DFT results

Q: What does r2SCAN+rVV10 give for trigonal Lu3SbSe2 in P-3m1?
A: The energy of the cheapest swap of two unlike atoms is 5.70 eV.

Task: estimate the r2SCAN+rVV10 result for monoclinic Pr3Si2S8I in C2/c.
Answer: volume 24.1 Å³/atom
Experiment gives Pr3Si2S8I (C2/c) a volume of 23.64 Å³/atom (diffraction).

Task: estimate the r2SCAN, averaged at 300 K, over all directions result for monoclinic BeZnSi2N4 in Pc.
Answer: mean hole mass 1.42 mₑ

Q: What does G0W0 from r2SCAN give for tetragonal GeTe2 (germanium ditelluride) in I-42d (start: r²SCAN)?
A: The least direct gap by G0W0 from r2SCAN is 1.72 eV and the excess of the least direct gap over the band gap by G0W0 from r2SCAN is 0.76 eV.

Task: estimate the HSE06 result for tetragonal In2CuAsS2 in I-4m2.
Answer: calculated least direct gap 0.64 eV and calculated band gap with spin-orbit coupling 0.63 eV

Q: What does r²SCAN give for the (11-1) surface of LaYO2(O2) in Cm?
A: The surface energy is 0.77 J/m2.

Q: What does r²SCAN give for cubic Cu20Tb3Sb11 in F-43m?
A: The volume is 17.6 Å³/atom.

Task: estimate the HSEsol result for Li17RhTa18O36 in P-3m1.
Answer: energy of formation -2.48 eV/atom